tetragonal intermetallic Ta₅Fe (P4/mmm) / PET-OMat-S (machine-learned potential) (remark: without LO-TO splitting) / highest-frequency Γ mode without LO–TO splitting: 215 1/cm
hexagonal intermetallic ScRuGa (P6̄2m) / DFT-PBEsol / formation energy from the elements: -0.61 eV per atom
tetragonal intermetallic PdNi₂Al (P4/mmm), at 7.5 GPa / revTPSS / total magnetic moment per atom: 0.18 μB/atom
tetragonal gallium vanadate (I4₁/amd), on the lattice of ScVO4 / DFT-PBEsol / lowest zone-center optical phonon frequency (negative if imaginary): -78.51 1/cm / mean clamped-ion dielectric constant: 5.505 / long-wavelength index of refraction (isotropic average): 2.346 / birefringence Δn (n_e − n_o): 0.062
trigonal Ge₃Ga₃Sb₃SeS₂ (P31m) / MACE-MPA-0+D3(BJ) (machine-learned potential) (remark: without LO-TO splitting) / highest-frequency Γ mode without LO–TO splitting: 243 1/cm
InGaAlSb3 (Cc) / DFT-PBEsol (remark: without LO-TO splitting) / highest-frequency Γ mode without LO–TO splitting: 309 1/cm
Lu2CuAu (Fm-3m), on the lattice of Y2CuAu / DFT-PBEsol / mean nearest-neighbour (NN) spacing: 3.027 angstrom / average nearest-neighbor distance at the 8-coordinate Lu site: 3.027 angstrom
monoclinic intermetallic HfNb₄ (C2/m) / DFT-r2SCAN / volume: 18.8 Å³ per atom
rhombohedral ordered In₀.₂₅Ga₀.₇₅N (R3m), +2.25% shear strain between [1-100] and [11-20] / DFT-r2SCAN / theoretical band-gap energy: 0.88 eV; vs experiment: In0.25Ga0.75N (alloy, wurtzite, P63mc): band gap 2.71 eV (film, spectroscopic ellipsometry)
trigonal TlCdInCl₆ (thallium cadmium indium chloride) (P312), on the lattice of TlHgInCl6 / TASK / theoretical band-gap energy: 4.84 eV
YInCu2O4 (P-6m2), 2 + 2 superlattice / DFT-PBEsol / volume: 14.4 Å³ per atom
Y2IrAgC (P4/mmm) / PET-OMat-S (machine-learned potential) / C44: 37.31 GPa / Voigt-Reuss-Hill Poisson ratio ν_VRH: 0.288 / longitudinal sound velocity v_l (polycrystalline): 4.742 km s⁻¹ / polycrystalline shear wave velocity: 2.588 km s⁻¹ / θ_D from elastic constants: 319.0 K
monoclinic intermetallic NbNi₄Ga (C2/m) / DFT-HSE06 (remark: doubtful: it relaxed to a cell whose proportions differ from the given one's by over 8%) / incompressibility: 194 GPa
cubic intermetallic TaNi₃ (Pm3̄m) / HSE12 / average DOS within approximately ±0.2 eV of the Fermi level: 1.367 states/eV per atom / average electron speed at the Fermi level: 2.073 10⁵ m/s
monoclinic K₂AuCuTe₂ (potassium gold copper telluride) (C2/m) / DFT-PBEsol / volume: 34.8 Å³ per atom
Ni3PtN (Pm-3m) / DFT-r2SCAN / lattice parameter a: 3.764 angstrom / mass per unit volume: 11.99 g/cc / mean nearest-neighbour (NN) spacing: 2.038 angstrom / mean bond length at the Ni site for 2-fold coordination: 1.882 angstrom
monoclinic GeTiO₄ (Cc), +2% biaxial strain in the (100) plane / evGW0@PBEsol (remark: doubtful: the cells may differ in a second way, such as a distortion that only some of them made, so their differences needn't come from the stated change) / theoretical band-gap energy: 7.28 eV
trigonal SrMgZn₂Ge₂ (strontium magnesium zinc germanide) (P3̄m1) / DFT-PBEsol (remark: without LO-TO splitting) / highest-frequency Γ mode without LO–TO splitting: 224 1/cm
tetragonal ordered GaP₀.₂₅As₀.₇₅ (P4̄m2) / GFN1-xTB (tight binding) / volume: 23.6 Å³ per atom
Li2RbPSe4 (I-42m) / r²SCAN+D4 / directionally averaged hole effective mass (harmonic mean): 3.626 m₀ / Γ-point frequency of the computational cell's topmost phonon branch: 426.5 1/cm
cubic intermetallic HfNi₄Pt (F4̄3m) / DFT-PBEsol / theoretical band-gap energy: 0.00 eV
cubic intermetallic TaCr₂ (Fd3̄m) / r²SCAN+SOC / average DOS within approximately ±0.2 eV of the Fermi level: 0.878 states/eV per atom
rhombohedral intermetallic BaAuZnIn (R3m) / DFT-PBEsol / average DOS within approximately ±0.2 eV of the Fermi level: 0.744 states/eV per atom / average electron speed at the Fermi level: 3.886 10⁵ m/s
orthorhombic intermetallic Au₅Ag (Cmmm), -1% uniaxial strain along [010] / DFT-HSE06 / average DOS within approximately ±0.2 eV of the Fermi level: 0.228 states/eV per atom